{"formula": "thallium indium chloride (TlInCl3)", "sg": "R3, #146", "case": "(0001) biaxial strain, ε = +1.5%", "xc": "DD-r2SCANH", "calculated band gap [eV]": 3.73}
{"formula": "lead gold oxide (Pb5Au2O8)", "sg": "I4/mmm, #139", "xc": "GGA-PBEsol", "calculated band gap [eV]": 0.00}
{"formula": "K3SbTe3", "sg": "R3m, #160", "xc": "HISS", "calculated band gap [eV]": 1.82}
{"formula": "sodium silver iron bromide (NaAgFeBr4)", "sg": "P2/m, #10", "xc": "LAK", "calculated band gap [eV]": 0.00}
{"formula": "bismuth tantalate (BiTaO4)", "sg": "I41/amd, #141", "xc": "r²SCAN", "calculated band gap [eV]": 3.34, "experiment": "BiTaO4 (P-1): band gap 2.77 eV (powder, UV-visible diffuse reflectance)"}
{"formula": "Ga3Al2AsBi4", "sg": "Imm2, #44", "case": "with the lattice vectors of Ga3Al2AsSb4", "xc": "HSE", "calculated band gap [eV]": 0.00}
{"formula": "Li2RaGeSe4", "sg": "I-42m", "case": "-0.8% biaxial strain in the (001) plane", "xc": "r²SCAN", "calculated band gap [eV]": 1.88}
{"formula": "Zn2Mg2Sr2Si3Ge", "sg": "C2, #5", "xc": "HSE03", "calculated band gap [eV]": 0.00}
{"formula": "Ge5Sb3", "sg": "Pm-3m", "xc": "HSE", "calculated band gap [eV]": 0.00}
{"formula": "GeSi9", "sg": "R3m", "xc": "HSEsol", "calculated band gap [eV]": 0.98}
{"formula": "K2CdSnS4", "sg": "C2", "case": "+1.6% uniaxial strain along [010]", "xc": "HSE", "calculated band gap [eV]": 2.98, "experiment": "unstrained K2CdSnS4 (monoclinic): band gap 2.2 eV"}
{"formula": "gold thallium bromide (AuTlBr4)", "sg": "C2/m, #12", "xc": "HSE", "calculated band gap [eV]": 1.51}
{"formula": "TiMo2Si2C5", "sg": "R3m", "case": "+2% biaxial strain in the (0001) plane", "xc": "HSE", "calculated band gap [eV]": 0.00}
{"formula": "SnGe5C2", "sg": "Cmm2, #35", "case": "at p = 6 GPa", "xc": "HSE12s", "calculated band gap [eV]": 0.00}
{"formula": "CaBaPBr", "sg": "R-3m, #166", "xc": "DSH", "calculated band gap [eV]": 3.51}
{"formula": "enargite-type copper thiophosphate", "case": "(001) biaxial strain, ε = -1.6%", "xc": "HSE", "calculated band gap [eV]": 2.30}